Relaxed structures from a DFT study of interstitial Ar in MoSe2 (P63/mmc)

They can include metastable forms and reference structures, such as a clean host or a free molecule. Learned potentials proposed many of the starting structures, and made any amorphous part.

A periodic cell (18 Mo and 36 Se atoms), relaxed in HSE06 with forces of up to 0.19 eV/Å left:
54
Lattice="9.916 0 0 4.958 8.5875 0 0 0 13.0926" pbc="T T T"
Se 8.234 0.969 1.739
Se 6.579 3.832 1.75
Se 9.881 3.835 1.746
Se 1.61 0.964 1.759
Se 4.918 0.969 1.756
Se 3.272 3.832 1.752
Se 4.927 6.688 1.755
Se 8.226 6.696 1.753
Se 11.535 6.694 1.756
Mo 3.267 1.926 3.395
Mo 6.573 1.919 3.387
Mo 9.877 1.924 3.383
Mo 4.922 4.785 3.387
Mo 8.229 4.783 3.387
Mo 11.525 4.777 3.39
Mo 9.872 7.649 3.388
Mo 13.189 7.644 3.389
Mo 6.572 7.65 3.388
Se 1.62 0.974 5.032
Se 4.924 0.97 5.024
Se 8.227 0.967 5.025
Se 3.274 3.837 5.027
Se 6.581 3.826 5.018
Se 9.877 3.838 5.03
Se 4.926 6.694 5.025
Se 8.226 6.698 5.025
Se 11.533 6.696 5.018
Se 3.285 1.935 8.29
Se 6.589 1.935 8.291
Se 9.894 1.935 8.291
Se 4.937 4.798 8.29
Se 8.242 4.798 8.29
Se 11.546 4.798 8.291
Se 6.59 7.66 8.29
Se 9.895 7.66 8.29
Se 13.2 7.66 8.291
Mo 1.635 0.984 9.925
Mo 4.941 0.984 9.926
Mo 8.246 0.984 9.927
Mo 3.288 3.847 9.925
Mo 6.593 3.846 9.926
Mo 9.898 3.846 9.927
Mo 4.941 6.71 9.926
Mo 8.245 6.709 9.926
Mo 11.552 6.709 9.926
Se 3.284 1.934 11.561
Se 6.59 1.934 11.562
Se 9.896 1.935 11.56
Se 4.937 4.796 11.561
Se 8.242 4.797 11.562
Se 11.548 4.797 11.562
Se 6.59 7.66 11.561
Se 9.895 7.658 11.562
Se 13.201 7.659 11.562
